First-principles data

formula, symmetry, functional, remark, bulk/shear modulus ratio, compressional wave velocity [km/s], transverse speed of sound [km/s], average speed of sound [km/s], Debye temperature θ_D [K], minimum lattice contribution to the thermal conductivity [W/(m K)], experiment
hexagonal BaO9Si4, "P-6c2, hexagonal", r2SCAN meta-GGA, -, 1.80, 8.21, 4.64, 5.16, 665, 1.8, -
C2H2N4O3, P21/c, r2SCAN+rVV10, -, 2.23, 4.18, 2.21, 2.48, 344, 1.0, -
orthorhombic Co3Fe3Ga2, "Pmmm, orthorhombic", r2SCAN meta-GGA, "metallic, and in good metals electrons carry most of the heat", 2.07, 5.79, 3.14, 3.50, 459, 1.3, -
Y2Nb3Ge4, Pnma, r2SCAN meta-GGA, "metallic, and in good metals electrons carry most of the heat", 1.49, 5.91, 3.52, 3.90, 436, 1.0, -
monoclinic GePtSc2, "P2_1/m, monoclinic", r2SCAN meta-GGA, "metallic, and in good metals electrons carry most of the heat", 2.00, 4.90, 2.68, 2.99, 333, 0.80, -
rhombohedral Ba3InLaO6, "R-3c, rhombohedral", r2SCAN meta-GGA, -, 2.11, 4.77, 2.57, 2.87, 328, 0.81, -
monoclinic Co2La6Mg, "C2/m, monoclinic", r2SCAN meta-GGA, "metallic, and in good metals electrons carry most of the heat", 2.10, 2.80, 1.51, 1.69, 164, 0.34, -
rhombohedral MoTa3Zr2, "R-3m, rhombohedral", r2SCAN meta-GGA, "metallic, and in good metals electrons carry most of the heat", 3.28, 4.52, 2.10, 2.37, 261, 0.67, -
TlI, Cmcm, r2SCAN+rVV10, -, 2.23, 2.05, 1.08, 1.21, 107, 0.21, "Debye temperature 103 K (polycrystal, calorimetric, specific heat at 1.7-20 K)"
rhombohedral GaSeSn, "R-3m, rhombohedral", r2SCAN+rVV10, "metallic, and in good metals electrons carry most of the heat", 2.04, 2.95, 1.61, 1.79, 175, 0.37, -
tetragonal CaGa5Sc4, "P4/mmm, tetragonal", r2SCAN meta-GGA, "metallic, and in good metals electrons carry most of the heat", 2.20, 4.88, 2.59, 2.90, 320, 0.77, -
hexagonal P2PtTi2, "P6_3/mmc, hexagonal", r2SCAN meta-GGA, "metallic, and in good metals electrons carry most of the heat", 4.31, 5.31, 2.23, 2.53, 300, 0.87, -
orthorhombic AsHoPd, "Pnma, orthorhombic", r2SCAN meta-GGA, "metallic, and in good metals electrons carry most of the heat", 2.09, 4.38, 2.36, 2.64, 295, 0.71, -
orthorhombic Al3Ge2La3, "Cmcm, orthorhombic", r2SCAN meta-GGA, "metallic, and in good metals electrons carry most of the heat", 1.54, 4.90, 2.89, 3.20, 324, 0.69, -
Sc6In2B, Fm-3m, r2SCAN meta-GGA, "metallic, and in good metals electrons carry most of the heat", 1.36, 5.66, 3.45, 3.81, 407, 0.90, -
Y3Mg3PdCuGa, P-6, r2SCAN meta-GGA, "metallic, and in good metals electrons carry most of the heat", 2.64, 4.53, 2.27, 2.55, 271, 0.65, -
tetragonal CoPt5Sb, "P4/mmm, tetragonal", r2SCAN meta-GGA, "metallic, and in good metals electrons carry most of the heat", 2.72, 4.28, 2.13, 2.39, 279, 0.73, -
trigonal F2HfO6P2, "P-3m1, trigonal", r2SCAN+rVV10, -, 1.14, 4.44, 2.82, 3.10, 390, 1.0, -
rhombohedral potassium fluoroboratoberyllate, "R32, rhombohedral", r2SCAN meta-GGA, -, 1.32, 6.65, 4.09, 4.51, 592, 1.6, -
orthorhombic NS2Sc4, "Cmmm, orthorhombic", r2SCAN meta-GGA, "metallic, and in good metals electrons carry most of the heat", 1.42, 7.41, 4.47, 4.94, 564, 1.3, -
monoclinic PSeY, "P2_1/m, monoclinic", r2SCAN meta-GGA, "metallic, and in good metals electrons carry most of the heat", 1.53, 5.42, 3.20, 3.55, 381, 0.86, -
hexagonal Al5Mg3Sr4, "P6_3/mmc, hexagonal", r2SCAN meta-GGA, "metallic, and in good metals electrons carry most of the heat", 1.27, 5.18, 3.21, 3.54, 354, 0.73, -
hexagonal CuIn3Pd2Sc3, "P-62m, hexagonal", r2SCAN meta-GGA, "metallic, and in good metals electrons carry most of the heat", 2.16, 4.76, 2.55, 2.85, 318, 0.77, -
tetragonal CoGe2Ni9, "P4/mmm, tetragonal", r2SCAN meta-GGA, "metallic, and in good metals electrons carry most of the heat", 2.18, 6.09, 3.25, 3.63, 487, 1.4, -